## cubic Zr3Al2N (space group No. 213)
r2SCANh results
formation energy per atom: -0.99 eV/atom

## triclinic BiZrO4 (space group No. 2)
an optimally tuned hybrid (PBE-based, with a spin-orbit correction) results
theoretical smallest vertical gap minus fundamental gap at the optimally tuned hybrid level: 0.00 eV

## alpha-barium pentafluoroaluminate
r²SCAN results
mean atomic volume: 13.4 Å^3/atom
observed: volume = 13.55 Å³/atom (diffraction)

## orthorhombic lanthanum metaphosphate (space group No. 20)
evGW0 from r2SCAN results
minimum direct band gap (evGW0): 9.44 eV

## tetragonal Zr5BN4 (space group No. 87)
r²SCAN results
formation energy per atom: -1.72 eV/atom

## monoclinic Rb2Pb2Se3 (space group No. 15)
r2SCAN+rVV10 results
net spin moment: 0.00 μB per atom

## tetragonal Tb2MgGa2(211) slab (space group No. 127)
r²SCAN results
surface energy σ: 1.22 J/m^2

## cubic V6CrSi(201) slab (space group No. 200)
r²SCAN results
workfunction: 4.41 eV

## orthorhombic GaAl4Sb5 (space group No. 44)
r²SCAN results
mean atomic volume: 29.3 Å^3/atom

## rhombohedral Y6WO12 (space group No. 148)
r²SCAN results
ρ: 5.89 g/cm3
energy relative to competing phases: -9 meV atom⁻¹
crystal binding energy relative to isolated atoms: 7.14 eV/atom
observed: Y6WO12 (Fm-3m): density = 6000 kg/m³, or 6 g/cm³

## tetragonal ZrTi2Ga4 (space group No. 139)
r²SCAN results
orientationally averaged coefficient of linear thermal expansion α_L at room temperature from fully quasiharmonic r²SCAN calculations: 11.8 ppm/K
r²SCAN fraction of the positive part of CTE(300 K) compensated by modes with γ_i < 0: 0.00 %

## orthorhombic Y3Cu2Ga3 (space group No. 63)
r²SCAN results
net spin moment: 0.00 μB per atom

## trigonal Hg2SeS (space group No. 152)
r²SCAN results
net spin moment: 0.00 μB per atom

## tetragonal Ge3Si (space group No. 115)
r²SCAN results
net spin moment: 0.00 μB per atom

## monoclinic SbAsSe3 (space group No. 14)
r2SCAN+D4 results
bulk elastic modulus: 18 GPa

## cubic Ag7Cd(110) slab (space group No. 225)
r²SCAN results
workfunction: 4.17 eV